According to HSE06, Al1 Fe1 La2 O6 [C2/m] (remark: not the ground state) has a calculated largest spacing between adjacent energy levels near the Fermi level of 3.613 eV, a calculated highest occupied to lowest unoccupied eigenvalue gap of 3.613 eV and a maximum site-projected spin moment of 4.158 μB.

At the LDA level, anti-B-sesquioxide-type Mg3N2 shows a calculated largest spacing between adjacent energy levels near the Fermi level of 1.636 eV and a calculated highest occupied to lowest unoccupied eigenvalue gap of 1.636 eV. Experimentally, Mg3N2 (Ia-3) has a band gap of 2.8 eV.

At the HSE06 level, Cl3 Ge1 K1 [P-1] shows a calculated largest spacing between adjacent energy levels near the Fermi level of 4.552 eV and a calculated highest occupied to lowest unoccupied eigenvalue gap of 4.552 eV.

At the GW (G0W0 from HSE06) level, a neutral vacant Br site in Br1 K3 O1 [P4/mbm] (supercell of 30 atoms) (remark: doubtful) shows a calculated largest spacing between adjacent energy levels near the Fermi level of 1.654 eV.

At the MS-PBEl level, tetragonal WO3 [P4/ncc] shows a calculated largest spacing between adjacent energy levels near the Fermi level of 0.711 eV and a calculated highest occupied to lowest unoccupied eigenvalue gap of 0.711 eV. In experiments on WO3 (P21/c), the band gap is 2.7 eV (n-type).

According to r2SCAN, hexagonal LiO [P6_3/mmc] has a calculated largest spacing between adjacent energy levels near the Fermi level of 2.833 eV and a calculated highest occupied to lowest unoccupied eigenvalue gap of 2.833 eV. In the lab, it shows an optical gap of 3.0 eV (powder, 295 K, UV/Vis diffuse reflectance).

At the DD-r2SCANH level, Ba at the K position (7-fold site) in Br1 H1 K2 S1 [P2_1/m] (1/12 substitution) shows a calculated largest spacing between adjacent energy levels near the Fermi level of 4.880 eV, a total magnetic moment per cell of 1 μB and a maximum site-projected spin moment of 0.093 μB.

At the HSE06 level, Pb at the Na position in Cs1 H3 Na2 [Immm] (1/18 substitution) (remark: doubtful) shows a calculated largest spacing between adjacent energy levels near the Fermi level of 1.404 eV.

According to HSE06, a neutral vacant Cd site (site 2 of 4) in ordered CdSe0.75Te0.25 [Pm] (supercell of 32 atoms) has a calculated largest spacing between adjacent energy levels near the Fermi level of 1.504 eV and a calculated highest occupied to lowest unoccupied eigenvalue gap of 0.000 eV.

According to r2SCAN, Ca at the La position in Cu1 La1 O3 [Ama2] (1/8 substitution) has a calculated largest spacing between adjacent energy levels near the Fermi level of 0.717 eV and a calculated highest occupied to lowest unoccupied eigenvalue gap of 0.454 eV.

At the HSE06 level, Ca at the Y position in F1 Na1 O4 P1 Y1 [C2/m] (1/4 substitution) shows a calculated largest spacing between adjacent energy levels near the Fermi level of 5.985 eV, a calculated highest occupied to lowest unoccupied eigenvalue gap of 1.132 eV, a total magnetic moment per cell of 1 μB and a maximum site-projected spin moment of 0.449 μB.

At the HSE06 level, Cd3 Mg1 O6 Zn2 [Cm] shows a calculated largest spacing between adjacent energy levels near the Fermi level of 1.825 eV and a calculated highest occupied to lowest unoccupied eigenvalue gap of 1.825 eV.